Simulation summary

Task: estimate the TM result for Zn substituting for Ag in Ti2Pd3Ag (P4mm) (1 in 4) (remark: doubtful: it includes the strain energy of another functional's geometry).
Answer: substitution energy -0.65 eV

Q: What does hybrid DFT (HSE06) give for a neutral tellurium-on-bismuth antisite defect (TeBi) in In4BiTe3 (I4/mmm) (32-atom cell, from the pure elements) (remark: doubtful: it includes the strain energy of another functional's geometry)?
A: The defect formation enthalpy ΔHf is -0.64 eV.

Task: estimate the MACE-MPA-0 (machine-learned potential) result for Ni5Co5Cu (Cm).
Answer: atomic volume 11.0 A^3/atom

Task: estimate the hybrid DFT (HSE06) result for the ZrSSe (010) surface (Pnma) (3.8 Å film).
Answer: surface energy σ 0.44 J/m²

Task: estimate the DFT (r2SCAN) result for CaRh2Ge2 (I4/mmm).
Answer: atomic volume 17.9 A^3/atom

Q: What does DFT-PBEsol give for a substitutional bismuth impurity at the silicon site (BiSi) (site 2 of 2) in coesite (SiO2) (1 in 8)?
A: The cell spin magnetic moment is 1 μB and the maximum local spin moment is 0.199 μB.

Task: estimate the MS0 result for LiZrCu2Au2 (Imm2) (remark: doubtful: the cell and its end members may not have kept one structure).
Answer: ΔE_mix vs. F-43m LiZrCu4 and F-43m LiZrAu4 -89.48 meV/atom

Q: What does DFT-PBEsol give for a neutral zirconium-on-aluminum antisite defect (ZrAl) (site 1 of 2) in PbAl2ZrO6 (R3) (70-atom cell, from the pure elements)?
A: The defect formation enthalpy ΔHf is 0.79 eV.

Task: estimate the DFT (r2SCAN) result for NiAs-type ScTe (P6_3/mmc).
Answer: N(E) within ~0.2 eV of EF 0.712 states/eV per atom and mean Fermi velocity ⟨vF⟩ 3.624 10⁵ m/s

Task: estimate the vdW-DF2 result for a substitutional germanium impurity at the tin site (GeSn) in Mo3SnS6Se2 (P3m1) (1 in 4) (remark: doubtful: the average over energy may be far from the value at the Fermi level itself, and can even change the other way).
Answer: N(E) within ~0.4 eV of EF 0.095 states/eV per atom

Q: What does hybrid DFT (HSE06) give for Ba2CaPbTi4O12 (Fmm2) (remark: doubtful: the cell and its end members may not have kept one structure)?
A: The ΔE_mix vs. Pmm2 BaPbTi2O6 and Pmm2 BaCaTi2O6 is 1.259 meV/atom.

Q: What does DFT (LDA) give for a substitutional tin impurity at the lithium site (SnLi) in Li2O (Fm-3m) (1 in 16) (remark: doubtful: it includes the strain energy of another functional's geometry)?
A: The substitution energy is 5.95 eV.

Q: What does hybrid DFT (HSE06) give for Cu2GeSe3 (Cmc21)?
A: The formation energy per atom is -0.35 eV/atom.
As measured, Cu2GeSe3 (Cc) has a formation enthalpy of -173.9 kJ/mol (powder, 298 K, EMF with a solid Cu+ electrolyte).

Q: What does EAM (force field) give for the TaW2Mo (110) surface (P4mm) (4.5 Å film)?
A: The surface energy σ is 2.30 J/m².

Task: estimate the hybrid DFT (HSE06) result for a thin film exposing the (100) face of CaAl2Te4 (about 12 Å thick (on the ordered crystal's own axes)).
Answer: IP 6.04 eV

Q: What does WC give for the (110) surface of NbW3 (Fm-3m) (4.5 Å film) (remark: doubtful: it includes the strain energy of another functional's geometry)?
A: The surface energy σ is 3.34 J/m².